When ordered HgTe0.75Se0.25 (P-43m) (uniaxial [110] strain of -0.8%) is calculated with Stillinger-Weber (force field), the energy relative to the unstrained cell is 0.281 meV/atom and the uniaxial stress, positive in tension is -0.329 GPa.

When Pt3Al7 (Im-3m) (under biaxial strain of -1% in the (110) plane) is calculated with LDA (remark: doubtful), the density of states within about 0.4 eV of the Fermi level is 0.256 states/eV per atom and the energy relative to the unstrained cell is 1.721 meV/atom.

We ran PBE on Zr3CN (R-3) (+0.8% uniaxial strain along [0001]) and found that its theoretical band gap is 0.00 eV.

We ran rev-vdW-DF2 on MnI2 (C2/m) (uniaxial [010] strain of -0.8%) (remark: doubtful) and found that its electron effective mass is 1.62 electron masses.

We ran PBEsol on Hf4WSi5 (R-3m) and found that its density of states within about 0.2 eV of the Fermi level is 0.291 states/eV per atom.

We ran PBE on TiMn2As (I41/amd) and found that its volume is 13.3 Å³ per atom.

We ran PBEsol on NbP (F-43m) and found that its volume is 21.1 Å³ per atom.

We ran PBE on O3-LiCoO2 (uniaxial [0001] strain of +1%) and found that its lattice constant a is 2.844 Å, its lattice constant c is 14.15 Å, its density is 4.920 g/cm³, its mean distance to the nearest neighbour is 1.980 Å, its shortest distance from Li to its first shell of neighbours is 2.117 Å and its longest distance from Li to its first shell of neighbours is 2.117 Å. Experimentally, unstrained LiCoO2 (R-3m) has a = 2.81, c = 14.072 Å (powder, annealed at 900 C with 0.3 wt% MgCO3, Mg near surface, XRD). Experimentally, unstrained LiCoO2 (layered rhombohedral, R-3m) has a density of 5.05 g/cm³.

When BaSrZrSnO6 (Pmmm) is calculated with LDA, the volume is 13.7 Å³ per atom.

When ZnAl (R-3m) (same cell size and shape as CdAl) is calculated with r2SCAN, the lowest optical phonon at the zone centre (negative if imaginary) is 50.35 cm⁻¹.

When Ba3SrNb2O9 (P63/mmc) is calculated with WC, the hole mass (harmonic mean over directions) is 2.401 m_e.

When Mg3Y2As4 (P-43m) (under biaxial strain of +0.75% in the (001) plane) is calculated with mBJ, the hole mass (harmonic mean over directions) is 0.606 m_e.

When HfNiGe2Si2 (C2) is calculated with PET-OMat-S (machine-learned potential), the formation energy is -0.08 eV per atom.

We ran LDA on orthorhombic CaHfO3 (Pnma) and found that its lattice constant a is 5.662 Å, its lattice constant b is 7.849 Å, its lattice constant c is 5.473 Å, its density is 7.279 g/cm³ and its mean distance to the nearest neighbour is 2.103 Å. When it is measured, a = 5.733, b = 7.98, c = 5.57 Å (powder, X-ray diffraction, on the paper's own axes).

We ran PBE on HfS2 (Pa-3) and found that its theoretical smallest direct gap is 0.732 eV.

When Ti5Al2C3 MAX phase is calculated with PBE, the density of states within about 0.2 eV of the Fermi level is 0.305 states/eV per atom.